Computed values

Formula, Symmetry, Case, Functional, Remark, Result, observed
Ti2Mo2CN, #44, ε_biax = -1.5% in the (100) plane, SCAN, -, "near-Fermi-level density of states (DOS, window half-width ≈ 0.2 eV) 0.867 states/eV per atom", -
Nb3Ru2Mo2, R-3m, -, r2SCAN meta-GGA, -, average volume per atom 15.9 Å^3/atom, -
Li7Ni2, P-31m, on the lattice of Li7Au2, PBEsol+DMFT, -, maximum PM-phase persistent d-shell moment 0.286 μ_B; maximum short-time (τ = 0) d-shell moment 0.948 μ_B; m*/m_band 1.682, -
Cr-Al compound Cr5Al, #12, -, DFT (PBEsol), -, average volume per atom 11.6 Å^3/atom, -
ZnLa2MnO6, R-3, -, vdW-DF-cx, -, maximum site-projected spin moment 2.566 μ_B, -
Ca2NCl, #166, sheared by +4.5% between the [1-100] and [11-20] axes, DFT-LDA, doubtful, conduction-band effective mass 0.54 m₀, -
Ti5Ge3Se, #193, -, MACE-MPA-0 (machine-learned potential), -, elastic tensor component C44 74.02 GPa; VRH Poisson's ratio 0.290; polycrystalline P-wave velocity 6.466 km/s; polycrystalline transverse sound velocity 3.515 km/s; θD from elastic constants 461.8 K, -
ruthenium cobalt nickel silicide RuCo2Ni2Si10, #160, ε_biax = -3.6% in the (0001) plane, MS-PBEl, -, "near-Fermi-level density of states (DOS, window half-width ≈ 0.4 eV) 0.243 states/eV per atom", -
Ga2B4N3P3, #156, -, DFT (PBEsol), -, "near-Fermi-level density of states (DOS, window half-width ≈ 0.4 eV) 0.125 states/eV per atom", -
calcium lutetium nickel phosphide Ca2LuNi7P3, #119, -, MACE-MPA-0 (machine-learned potential), -, arithmetic mean of the Voigt and Reuss shear moduli 46.97 GPa; polycrystalline Young's modulus (Hill) 124.1 GPa; elastic tensor component C11 182.9 GPa; elastic tensor component C12 73.64 GPa; elastic tensor component C13 89.39 GPa; elastic tensor component C33 166.8 GPa, -
Ru-Ir-Cu-Al compound RuIrCu3Al5, #8, -, r²SCAN+SOC, doubtful: it includes the strain energy of another functional's geometry, formation enthalpy -0.46 eV/atom, -
tungsten chromium platinum carbide WCr2PtC, #123, ε_biax = -0.5% in the (001) plane, PBEsol+DMFT, -, maximum PM-phase persistent d-shell moment 0.740 μ_B; maximum short-time (τ = 0) d-shell moment 2.137 μ_B; m*/m_band 1.613, -
magnesium lanthanum bismuth oxide Mg2LaBiO6, #146, -, DFT (PBEsol), -, lowest optical phonon frequency at Γ (imaginary shown as negative) 117.8 1/cm; mean high-frequency relative permittivity 5.064; isotropically averaged refractive index n(λ → ∞) 2.250, -
SnReS3Se, #12, -, rev-vdW-DF2, -, "near-Fermi-level density of states (DOS, window half-width ≈ 0.4 eV) 0.307 states/eV per atom", -
C4H9NO2Se, #2, under uniaxial strain of -1% in the [010] direction, rVV10, -, energy difference ΔE with respect to the unstrained lattice 0.127 meV atom⁻¹; uniaxial stress (tension positive) -0.578 GPa, -
Pt-Co-Pd-Ni compound PtCo2PdNi4, #47, under uniaxial strain of +1% in the [100] direction, EAM (force field), -, average volume per atom 11.9 Å^3/atom, -
C6HBr2N3O6, #5, P = 1.5 GPa, HSE06+D3, -, theoretical minimum direct band gap 3.516 eV, -
AlB2N2As, P3m1, -, DFT (PBEsol), -, formation enthalpy -0.43 eV/atom, -
In3Al3As5Sb, #156, cell parameters taken from In3Al3P5Sb, r2SCAN meta-GGA, -, strong-absorption edge at α = 10 × 10⁴ cm⁻¹ 2.549 eV; reflectivity at 589 nm 32.16 %; refractive index at a wavelength of 589 nm 3.607; absorption index k at 589 nm 0.210; refractive index at a wavelength of 193 nm 1.360; absorption index k at 193 nm 2.722, -
Ag3GeF7, #160, under uniaxial strain of +3% in the [11-20] direction, TASK, -, conduction-band effective mass 0.54 m₀, -
lanthanum tin bismuth oxide LaSn2BiO6, #148, -, DFT (PBEsol), -, directional harmonic mean hole mass ⟨1/mh*⟩⁻¹ 1.831 m₀, -
Nb-W-Mo compound Nb2WMo, #225, -, r2SCAN meta-GGA, -, average volume per atom 16.8 Å^3/atom, -
Ca-Ag-Bi compound CaAgBi, #187, -, PET-OMat-S (machine-learned potential), -, elastic tensor component C44 15.76 GPa; VRH Poisson's ratio 0.297; polycrystalline P-wave velocity 2.968 km/s; polycrystalline transverse sound velocity 1.594 km/s; θD from elastic constants 174.8 K, "CaAgBi (P63mc): Debye temperature 185 K (single crystal, calorimetric, low-temperature Cp/T fit with T^3 and T^5 terms)"
cadmium mercury telluride CdHg2Te3, #164, -, BLYP, doubtful, "near-Fermi-level density of states (DOS, window half-width ≈ 0.2 eV) 0.597 states/eV per atom", -
rhombohedral Sb2Te3, -, sheared by +1.2% between the [11-20] and [1-100] axes, PET-OMat-S+D3(BJ) (machine-learned potential), -, energy difference ΔE with respect to the unstrained lattice 0.316 meV atom⁻¹; τ 0.257 GPa, -
TaSn4S6Se4, #156, -, rev-vdW-DF2, -, average volume per atom 23.5 Å^3/atom, -
Ir2PtNi, I-4m2, -, WC, "doubtful: the average over energy may be far from the value at the Fermi level itself, and can even change the other way", "near-Fermi-level density of states (DOS, window half-width ≈ 0.2 eV) 1.173 states/eV per atom", -
strontium magnesium telluride Sr2MgTe3, #164, "P-3m1 configuration, 17% heteroatomic pairs", HSE06 hybrid DFT, -, theoretical E_gap 1.89 eV, -
Zr-Co-Ga compound ZrCo2Ga, #225, cell parameters taken from ZrPd2Ga, PBEsol+SOC, -, net spin moment 0.26 μB/atom, -
TiTaNiGa5, P4/mmm, -, WC, -, "near-Fermi-level density of states (DOS, window half-width ≈ 0.2 eV) 0.730 states/eV per atom; spin polarisation in the vicinity of the Fermi level -2.46 %; maximum site-projected spin moment 0.370 μ_B", -
Cs2MgZnAg2S4, #21, -, r2SCAN meta-GGA, -, strong-absorption edge at α = 10 × 10⁴ cm⁻¹ 3.624 eV; reflectivity at 589 nm 15.62 %; refractive index at a wavelength of 589 nm 2.307; absorption index k at 589 nm 0.000; refractive index at a wavelength of 193 nm 1.885; absorption index k at 193 nm 1.314, -
monoclinic HfO2, #14, ε_biax = -0.75% in the (001) plane, mBJ, doubtful, directional harmonic mean hole mass ⟨1/mh*⟩⁻¹ 2.646 m₀, -